Simulation summary

[r2SCAN] WSnO₄ (space group C2/c, no. 15): volume = 14.9 Å³/atom [observed: WSnO4 (Pnna): volume 13.65 Å³/atom (diffraction)]
[r2SCAN+U] MoO₃-II: volume = 13.0 Å³/atom [observed: MoO3 (Pnma): volume 12.69 Å³/atom (diffraction)]
[r2SCANh] Hf₃O₃N₂ (space group Cmcm, no. 63): volume = 13.9 Å³/atom
[r2SCAN+rVV10] BiLi₂SbSe₄ (space group C2, no. 5): volume = 23.9 Å³/atom
[r2SCAN+U] WV₂TaLaCa₃O₁₂ (space group P2₁, no. 4): volume = 12.0 Å³/atom
[r2SCAN+rVV10] MgCs₂P₂O₆ (space group R-3m, no. 166): volume = 14.5 Å³/atom
[HSE06] Nb₄CaNa₂O₈ (space group Cmce, no. 64): volume = 11.6 Å³/atom
[r2SCAN+rVV10] InCsSb₂As₂ (space group C2, no. 5): volume = 35.5 Å³/atom
[PBEsol] Sn₂ZnIr₂ (space group Pmmn, no. 59): volume = 18.0 Å³/atom
[r2SCAN] ordered Ga₀.₂₅Al₀.₇₅As (space group P-43m, no. 215): volume = 22.9 Å³/atom
[r2SCAN+rVV10] NbVTe2Cl6O2F8 (space group Cm): volume = 18.2 Å³/atom
[r2SCAN] BSb₃N (space group P321, no. 150): volume = 23.0 Å³/atom
[r2SCAN+D4] CdSiTe3 (space group P-31m): volume = 30.4 Å³/atom
[r2SCAN+rVV10] ScSe₂ (space group C2/m, no. 12): volume = 24.0 Å³/atom
[HSEsol] Ge₁₅Si₃Se₂₈S₈ (space group P222, no. 16): volume = 41.1 Å³/atom
[r2SCAN] Al₃BeMg₂ (space group P6₃/mmc, no. 194): volume = 16.7 Å³/atom